DFT results

DFT-PBEsol run on CuSn4 [I4/mmm] finished: density of states within about 0.2 eV of the Fermi level = 0.429 states/eV per atom
DFT (LDA) run on N2SiZn [P-6m2, No. 187] finished: density of states within about 0.2 eV of the Fermi level = 0.270 states/eV per atom
LDA+U run on Sc3Tl [Pm-3m, No. 221] finished: density of states within about 0.2 eV of the Fermi level = 1.872 states/eV per atom, mean Fermi velocity = 1.541 10⁵ m/s, shear modulus (Hill average) = 32.98 GPa, Young's modulus (Hill average) = 85.98 GPa, elastic constant C11 = 107.3 GPa, elastic constant C12 = 55.81 GPa
DFT-r2SCAN run on Ge4LiYZn4 [P4mm, No. 99] finished: density of states within about 0.2 eV of the Fermi level = 0.152 states/eV per atom
DFT (LDA) run on W3Fe [R-3m] finished: density of states within about 0.2 eV of the Fermi level = 0.850 states/eV per atom, mean Fermi velocity = 4.451 10⁵ m/s, spin polarisation near the Fermi level = 22.53 %, largest spin moment on one atom = 1.881 μB
rev-vdW-DF2 run on Br2MoP2W [P-6m2, No. 187] finished: density of states within about 0.2 eV of the Fermi level = 1.018 states/eV per atom
DFT-r2SCAN run on NSr2 [R-3m, No. 166], -0.5% uniaxial deformation along [0001] finished: density of states within about 0.2 eV of the Fermi level = 0.294 states/eV per atom, mean Fermi velocity = 5.082 10⁵ m/s, energy relative to the unstrained cell = 0.119 meV/atom, uniaxial stress, positive in tension = -0.225 GPa
revTPSS run on N3TaTi2 [Cm, No. 8] finished: density of states within about 0.2 eV of the Fermi level = 0.720 states/eV per atom
DFT-r2SCAN run on hexagonal close-packed Ir finished: density of states within about 0.2 eV of the Fermi level = 1.167 states/eV per atom, mean Fermi velocity = 5.522 10⁵ m/s, shear modulus (Hill average) = 154.2 GPa, Young's modulus (Hill average) = 407.0 GPa, energy relative to the fcc structure = 88.16 meV/atom, Poisson's ratio (Hill average) = 0.320 [lab value: Ir (Fm-3m): Young's modulus = 538 GPa (293 K), Poisson's ratio = 0.26; Ir (fcc, Fm-3m): shear modulus = 210 GPa]
rSCAN run on Mg2O5Sn3 [R3m, No. 160], fixed Mg2Zn3O5 cell finished: density of states within about 0.2 eV of the Fermi level = 0.287 states/eV per atom
DFT-PBE run on N2SnZn [P-6m2, No. 187] finished: density of states within about 0.2 eV of the Fermi level = 0.271 states/eV per atom, mean Fermi velocity = 2.958 10⁵ m/s
DFT (LDA) run on InFe2GaO6 [P-3m1], spins ferromagnetic finished: density of states within about 0.2 eV of the Fermi level = 0.599 states/eV per atom, spin polarisation near the Fermi level = -81.75 %, largest spin moment on one atom = 2.070 μB
DFT (LDA) run on Re2ScTaV2 [Imm2, No. 44], shear strain of +3.38% between the [001] and [010] directions finished: density of states within about 0.2 eV of the Fermi level = 0.482 states/eV per atom, energy relative to the unstrained cell = 4.981 meV/atom, shear stress = 3.010 GPa
PBEsol+D3(BJ) run on PPbSr [P-6m2, No. 187] finished: density of states within about 0.2 eV of the Fermi level = 0.336 states/eV per atom, mean Fermi velocity = 6.559 10⁵ m/s
DFT-PBE run on N2TiW [P3m1, No. 156] finished: density of states within about 0.2 eV of the Fermi level = 0.219 states/eV per atom, mean Fermi velocity = 2.546 10⁵ m/s
DFT-PBE run on GaSiV6 [Pm-3, No. 200] finished: density of states within about 0.2 eV of the Fermi level = 1.612 states/eV per atom
DFT-PBE run on CNTi2 [R-3m, No. 166] finished: density of states within about 0.2 eV of the Fermi level = 0.339 states/eV per atom, mean Fermi velocity = 5.886 10⁵ m/s
DFT-PBE run on B5PSm [P4mm, No. 99] finished: density of states within about 0.2 eV of the Fermi level = 1.082 states/eV per atom, spin polarisation near the Fermi level = 76.46 %, largest spin moment on one atom = 5.515 μB
DFT-PBE run on CMo [P6_3/mmc, No. 194], at p = 10 GPa finished: density of states within about 0.2 eV of the Fermi level = 0.377 states/eV per atom, mean Fermi velocity = 3.600 10⁵ m/s
LDA+SOC run on Sb [Pm-3m, No. 221], at p = 1 GPa (remark: doubtful) finished: density of states within about 0.2 eV of the Fermi level = 0.475 states/eV per atom
DFT (LDA) run on Ca2MnZnO6 [P4/mmm] finished: density of states within about 0.2 eV of the Fermi level = 0.752 states/eV per atom, spin polarisation near the Fermi level = 63.84 %, largest spin moment on one atom = 1.484 μB
PBE+D3(BJ) run on AlB2N4Y [P3m1, No. 156] finished: density of states within about 0.2 eV of the Fermi level = 0.383 states/eV per atom
AM05 run on HfTa2N3 [P-3m1] finished: density of states within about 0.2 eV of the Fermi level = 0.352 states/eV per atom
DFT (LDA) run on Hf2Se6Ti [P-3m1, No. 164] (remark: doubtful) finished: density of states within about 0.2 eV of the Fermi level = 0.157 states/eV per atom